{"compound": "tetragonal LiIn5S4Se4", "space_group": "P-42m, tetragonal", "system": "uniaxial [110] strain of +1%", "method": "PET-OMAD-S (machine-learned potential)", "volume [Å³ per atom]": 26.1}
{"compound": "zircon-type HfSiO4", "system": "+1.5% [110] uniaxial strain, lateral dimensions fixed", "method": "r²SCAN", "remark": "doubtful", "CBM effective mass [m₀]": 2.57}
{"compound": "tetragonal HfTi4N5", "space_group": "I4/mmm, tetragonal", "method": "PET-MAD-S 1.6 (machine-learned potential)", "GH [GPa]": 146.7, "polycrystalline Young's modulus (Hill) [GPa]": 366.4, "C11 [GPa]": 436.2, "C12 [GPa]": 206.8, "C13 [GPa]": 99.25, "C33 [GPa]": 505.4, "observed": "Ti0.8Hf0.2N (alloy, Fm-3m): Young's modulus = 447 GPa (film, Berkovich nanoindentation)"}
{"compound": "RuAl2B2", "space_group": "P4/mbm", "method": "SevenNet-0 (machine-learned potential)", "lowest optical phonon frequency at Γ (imaginary shown as negative) [1/cm]": 150.3}
{"compound": "orthorhombic Sn4SSe3", "space_group": "Cmmm, orthorhombic", "method": "GGA-PBEsol", "volume [Å³ per atom]": 25.5}
{"compound": "monoclinic La3B2C2As2", "space_group": "C2/m, monoclinic", "method": "r²SCAN", "electronic DOS in a window of about ±0.2 eV centered on the Fermi energy [states/eV per atom]": 0.254}
{"compound": "tetragonal LaPdAl5", "space_group": "P4/mmm, tetragonal", "method": "PET-OMat-S (machine-learned potential)", "ΔEf [eV atom⁻¹]": -0.47}
{"compound": "MoSi2-type Ti2Pd", "space_group": "I4/mmm, tetragonal", "system": "+1.5% [001] uniaxial strain, lateral dimensions fixed", "method": "PET-OMat-S (machine-learned potential)", "elastic strain energy [meV per atom]": 1.752, "axial stress under uniaxial loading (tensile positive) [GPa]": 2.252}
{"compound": "triclinic C6H14As4O4Te2", "space_group": "P-1, triclinic", "method": "rVV10", "volume [Å³ per atom]": 14.7}
{"compound": "monoclinic Rb2K2AuBr2Cl", "space_group": "P2/m, monoclinic", "system": "biaxial ε∥ = +1.2%, (001) plane", "method": "DFT-LDA", "elastic strain energy [meV per atom]": 0.697, "average in-plane stress (tensile positive) [GPa]": 0.276}
{"compound": "orthorhombic VSn2TaO8", "space_group": "Immm, orthorhombic", "method": "GGA-PBEsol", "electronic DOS in a window of about ±0.4 eV centered on the Fermi energy [states/eV per atom]": 0.295, "spin polarization near the Fermi level [%]": 77.80, "GH [GPa]": 90.55, "polycrystalline Young's modulus (Hill) [GPa]": 236.7, "maximum atom-resolved spin moment [μ_B]": 1.471, "Poisson's ratio νH in the Hill approximation": 0.307}
{"compound": "tetragonal PtPd3Fe4", "space_group": "I4/mmm, tetragonal", "system": "ferromagnetic", "method": "WC", "total magnetic moment per atom [μ_B/atom]": 1.63}
{"compound": "cubic Ag3NO4", "space_group": "P-43m, cubic", "method": "GGA-PBEsol", "remark": "without LO-TO splitting", "ω_max(Γ) [1/cm]": 831}
{"compound": "tetragonal W5P4", "space_group": "I4/m, tetragonal", "method": "GGA-PBEsol", "ΔEf [eV atom⁻¹]": -0.40}
{"compound": "monoclinic Ca2TiSnPN3", "space_group": "Pm, monoclinic", "method": "HSE", "cell length a [Å]": 6.154, "length of lattice vector b [Å]": 3.289, "unit cell dimension c [Å]": 6.274, "D_calc [g cm⁻³]": 4.478, "average nearest-neighbor distance [Å]": 2.182, "β (conventional cell) [degrees]": 111.0}
{"compound": "tetragonal WNi5Al4", "space_group": "P4/mmm, tetragonal", "system": "biaxial ε∥ = +3%, (001) plane", "method": "HSE", "computed VBM–CBM gap [eV]": 0.00}
{"compound": "triclinic C12H11Cl3CoN6", "space_group": "P-1, triclinic", "system": "at 1 gigapascals", "method": "r2SCAN+D3(BJ)", "d_max from Cl to its first coordination shell [Å]": 2.515, "ΔV/V0 [%]": -6.055}
{"compound": "monoclinic Ta2NbSbO10", "space_group": "Pm, monoclinic", "system": "biaxial ε∥ = +4.5%, (010) plane", "method": "GGA-PBEsol", "computed direct band gap [eV]": 2.019}
{"compound": "cubic BaSrCrSnO6", "space_group": "F-43m, cubic", "system": "under biaxial strain of +3% in the (001) plane, other dimensions fixed", "method": "MACE-MPA-0 (machine-learned potential)", "elastic strain energy [meV per atom]": 16.61, "average in-plane stress (tensile positive) [GPa]": 6.487}
{"compound": "tetragonal Ti2NiCd5", "space_group": "I4/mmm, tetragonal", "method": "HISS", "computed VBM–CBM gap [eV]": 0.00}
{"compound": "trigonal Fe2Mn", "space_group": "P-3m1, trigonal", "method": "GGA-PBEsol", "ΔEf [eV atom⁻¹]": 0.06}
{"compound": "orthorhombic La2Pt", "space_group": "Pnma, orthorhombic", "method": "PET-OMat-S (machine-learned potential)", "volume [Å³ per atom]": 29.1}
{"compound": "tetragonal TaTiNb4Ge4", "space_group": "P4/m, tetragonal", "system": "biaxial ε∥ = +1.5%, (110) plane", "method": "PBEsol+DMFT", "computed VBM–CBM gap [eV]": 0.00}
{"compound": "orthorhombic C2N2Te2", "space_group": "P212121, orthorhombic", "system": "at 1 gigapascals", "method": "HSE06+D3", "cell length a [Å]": 5.115, "length of lattice vector b [Å]": 6.466, "unit cell dimension c [Å]": 16.57, "D_calc [g cm⁻³]": 3.723, "average nearest-neighbor distance [Å]": 1.458, "smallest first-neighbour distance of carbon [Å]": 1.159}
{"compound": "tetragonal AlSe", "space_group": "I4/mmm, tetragonal", "method": "r²SCAN", "volume [Å³ per atom]": 20.1}
{"compound": "orthorhombic ZnSiP2", "space_group": "Pna21, orthorhombic", "system": "uniaxial [100] strain of +1.5%", "method": "r²SCAN", "strong optical absorption onset E_onset at 10 μm⁻¹ [eV]": 2.927, "reflectance at 589 nm [%]": 30.94, "index of refraction at 589 nm": 3.507, "k (589 nm)": 0.003, "index of refraction at 193 nm": 1.710, "k (193 nm)": 2.723, "observed": "unstrained ZnSiP2 (I-42d): refractive index = 3.06 (at 900 nm, in the basal plane, 300 K)"}
{"compound": "trigonal AlGaN2", "space_group": "P3m1, trigonal", "system": "uniaxial [11-20] strain of -1.2%", "method": "SCAN0", "computed VBM–CBM gap [eV]": 4.75}
{"compound": "orthorhombic TaNb5Mo6", "space_group": "Immm, orthorhombic", "system": "biaxial ε∥ = -3%, (100) plane", "method": "r²SCAN", "d_max from Ta to its first coordination shell [Å]": 2.828, "out-of-plane strain normal to (100) [%]": 3.469}
{"compound": "orthorhombic AgTlMnTe2", "space_group": "F222, orthorhombic", "method": "SevenNet-l3i5 (machine-learned potential)", "ΔEf [eV atom⁻¹]": -0.18}
{"compound": "rhombohedral AuPd4Sb", "space_group": "R-3m, rhombohedral", "method": "r2SCAN+SOC", "volume [Å³ per atom]": 19.1}
{"compound": "trigonal Pb2CdBeSe4", "space_group": "P3m1, trigonal", "method": "MVS", "harmonic average of the effective mass of holes over crystal directions [m₀]": 0.923}
{"compound": "hexagonal Sn", "space_group": "P6/mmm, hexagonal", "method": "DFT-LDA", "electronic DOS in a window of about ±0.2 eV centered on the Fermi energy [states/eV per atom]": 0.466, "average vF [10⁵ m/s]": 14.69}